Computed values

At the PET-OMAD-S (machine-learned potential) level, monoclinic CaCdZnS3 [Cm] shows a bulk modulus K of 56 GPa.

At the r2SCAN level, cubic Ba4PoTe3 [Pm-3m] (+2.4% isotropic strain within the (001) plane) shows an energy relative to the unstrained structure of 11.38 meV atom⁻¹ and a mean in-plane stress σ_∥ (positive = tensile) of 1.587 GPa.

According to HSE06, rhombohedral ordered Mg0.5Hg0.5O [R-3m] (at a pressure of 8 GPa) (remark: doubtful: two programs disagree under PBEsol) has a mean nearest-neighbour distance of 1.990 Å.

At the PBEsol level, monoclinic Cd3PBr2Cl [Pm] shows an enthalpy of formation of -0.7 eV/atom.

At the Hartree-Fock level, monoclinic KLa2NbO6 [C2/m] (remark: without LO-TO splitting) shows a highest-frequency Γ mode without LO–TO splitting of 868 1/cm.

According to r2SCAN, Mg3ZnSe4 [P-43m] has an average volume per atom of 25 Å³/atom.

According to PBEsol, Mg2CdZnO4 [P-4m2] (+0.5% uniaxial strain along [001]) has an energy relative to the unstrained structure of -0.070 meV atom⁻¹ and a longitudinal stress in uniaxial tension (+) or compression (−) of 0.230 GPa.

At the HSEsol+SOC level, Ti2WNbRu4 [P4/mmm] shows a calculated band-gap energy of 0.0 eV.

According to PET-OMat-S (machine-learned potential), orthorhombic YSc2GaN4 [Cmmm] (-1.6% isotropic strain within the (001) plane) has an average volume per atom of 12 Å³/atom.

According to r2SCAN, cubic Fe3Ge [Fm-3m] (+1% isotropic strain within the (110) plane) has a density of states within about 0.2 eV of the Fermi energy of 0.798 states/eV per atom, an average Fermi velocity of 3.482 10⁵ m/s, a spin polarization near the Fermi level of -52.43 %, a maximum site-projected spin moment of 2.715 Bohr magnetons, an energy relative to the unstrained structure of 1.620 meV atom⁻¹ and a mean in-plane stress σ_∥ (positive = tensile) of 1.939 GPa. In experiments on unstrained Fe3Ge (Pm-3m), the ordered moment is 2.2 μB (for Fe, magnetization and Mossbauer spectroscopy).

At the PBEsol level, tetragonal NaCdPO4 [I-4] (remark: without LO-TO splitting) shows a highest-frequency Γ mode without LO–TO splitting of 993 1/cm.

According to PBEsol, monoclinic MgZn2Hg3S5Se [Cm] has a polycrystalline longitudinal sound velocity of 3.867 km/s, a polycrystalline shear wave velocity of 1.805 km/s and a θ_D from the mean sound velocity of 212.1 K.